DFT results

According to DFT-PBEsol, orthorhombic NiGe (Pnma, orthorhombic) (uniaxial strain ε = +1% along [001]) (remark: without LO-TO splitting) has a top optical phonon of 278 cm⁻¹.

At the DFT (LDA) level, Cd3Zn2S3Se2 (R3m, rhombohedral) shows a hole mass (harmonic mean over directions) of 0.224 m_e.

At the SevenNet-0 (machine-learned potential) level, Sc2Rh4Cu2B (I4/mmm) shows a bulk modulus of 156 GPa.

At the AM05 level, Ba5P4 (Cmce, orthorhombic) (remark: doubtful: it includes the strain energy of another functional's geometry) shows an energy of formation of -1.02 eV per atom.

According to PET-OMat-S (machine-learned potential), TaNb2Mo5 (I4/mmm, tetragonal) ((001) in-plane biaxial strain of -1.5%, no out-of-plane cell relaxation) (remark: without LO-TO splitting) has a top optical phonon of 259 cm⁻¹.

At the DFT-HSE06 level, AlBiO3 (C2/m, monoclinic) shows a theoretical smallest direct gap of 4.257 eV.

According to DFT-PBEsol, TaAlCo4 (F-43m, cubic) (lattice fixed to that of TaNiCo4) (remark: without LO-TO splitting) has a top optical phonon of 437 cm⁻¹.

At the DFT-PBEsol level, Sr4MgTe5 (R-3m) shows a volume of 33.8 Å³ per atom.

According to DFT-r2SCAN, Sc3Zn2Cd (P4/mmm, tetragonal) (lattice fixed to that of Sc3Zn2In) has a density of states within about 0.2 eV of the Fermi level of 0.793 states/eV per atom, a Drude plasma energy (mean over directions) of 3.804 eV, a Drude plasma energy (in the basal plane) of 3.877 eV, a Drude plasma energy (along c) of 3.653 eV, a resistivity times mean free path, ρλ (mean over directions) of 13.40 10⁻¹⁶ Ω m² and a resistivity times mean free path, ρλ (in the basal plane) of 13.27 10⁻¹⁶ Ω m².

According to DFT-r2SCAN, La3P2S (Immm, orthorhombic) has a density of states within about 0.2 eV of the Fermi level of 0.287 states/eV per atom.

At the DFT-r2SCAN level, AgMnO2 (C2/m, monoclinic) (-2% (100) biaxial strain) (remark: not the ground state; without LO-TO splitting) shows a top optical phonon of 643 cm⁻¹.

According to DFT (LDA), Hf2WAl3 (R-3m, rhombohedral) has an energy of formation of -0.35 eV per atom.

Measurements on MgLa2TiO6 (P21/c) find a volume of 12.10 Å³/atom (diffraction). At the r²SCAN+D3(BJ)-ATM level, MgLa2TiO6 (C2/m, monoclinic) shows a volume of 12.1 Å³ per atom.

At the DFT-r2SCAN level, MnAgZnIn (P4mm) (-0.75% uniaxial strain along [110]) (remark: doubtful) shows a spin polarisation near the Fermi level of -36.53 %.

According to mBJ, Ag2GeTe2S (Cmc21, orthorhombic) (at a pressure of 1 GPa) has a theoretical smallest direct gap of 0.740 eV.

Experimentally, Ti0.25Nb0.75 (alloy, Im-3m) has a Young's modulus of 104 GPa (298 K, dynamic impact). At the PET-MAD-S 1.6 (machine-learned potential) level, TiNb3 (P4/nmm) shows a shear modulus (Hill average) of 12.82 GPa, a Young's modulus (Hill average) of 37.03 GPa, an elastic constant C11 of 137.0 GPa, an elastic constant C12 of 103.9 GPa, an elastic constant C13 of 96.59 GPa and an elastic constant C33 of 136.2 GPa.

According to PET-OMat-S (machine-learned potential), InGa2P2As (I-4m2, tetragonal) (+1.2% (001) biaxial strain) has a volume of 23.9 Å³ per atom.

According to DFT-PBEsol, BiNbO4 (C2/c) (+2% biaxial strain in the (001) plane, other dimensions held) has an energy relative to the unstrained cell of 9.009 meV/atom and a mean in-plane stress, positive in tension of 5.166 GPa.

At the LAK level, BaCaCu4Si4N2 (Cmmm, orthorhombic) shows a density of states within about 0.4 eV of the Fermi level of 0.284 states/eV per atom.

According to MS0, Rb2KIrO6 (Fm-3m, cubic) (remark: doubtful) has a hole mass (harmonic mean over directions) of 4.438 m_e.

At the DFT-HSE06 level, Sr5SSe4 (I4/mmm, tetragonal) (at a pressure of 1 GPa) shows a lowest optical phonon at the zone centre (negative if imaginary) of 43.92 cm⁻¹.

According to MACE-MPA-0 (machine-learned potential), TiZrMo2Si2 (I4mm) has a bulk modulus of 204 GPa.

At the DFT-r2SCAN level, Ga2AlAs3 (I-4m2, tetragonal) (at a pressure of 0.5 GPa) shows a change in volume of -0.663 %.

According to MS1, Ti6In2O (Fm-3m, cubic) has a volume of 16.2 Å³ per atom.